DFT results

compound	space group	system	method	theoretical band gap Eg [eV]	experiment
NaSb	P21/c	-	HSE06 hybrid DFT	0.91	band gap = 0.82 eV
orthorhombic strontium metaplumbate	-	single point on the r2SCAN geometry	HSE06 with spin-orbit coupling	1.36	band gap = 1.76 eV (optical)
Li4GeS4	Pnma	-	r²SCAN0	4.64	band gap = 4.13 eV (orthorhombic)
cubic BZO	-	single point on the r2SCAN geometry	QSGW	6.41	band gap = 5.3 eV (cubic perovskite)
3R-zirconium(II) chloride	-	-	r²SCAN-L	0.97	-
zinc-blende cuprous chloride	F-43m	single point on the r2SCAN geometry	PBE0	3.12	band gap = 3.39 eV (2 K)
MnGeAs2	I-42d	on the r2SCAN structure	G₀W₀@HSE06 with spin-orbit coupling	1.72	-
tetragonal thallium indium selenide	-	cell and ions relaxed in r2SCAN+rVV10	G₀W₀@r²SCAN	1.58	band gap = 1.2 eV (indirect)
hexagonal Ba3NiSb2O9	P63mc	-	B3LYP	2.47	-
chalcopyrite silver aluminum diselenide	I-42d	-	r2SCAN meta-GGA	1.76	band gap = 2.55 eV (chalcopyrite)
rhombohedral tetraboron carbide	-	single point on the r2SCAN geometry	r²SCANh	2.42	band gap = 2.1 eV (rhombohedral, 298 K, listed as direct)
rutile MgF2	P42/mnm	on the r2SCAN structure	GLLB-SC	12.72	optical gap = 11.8 eV (single crystal)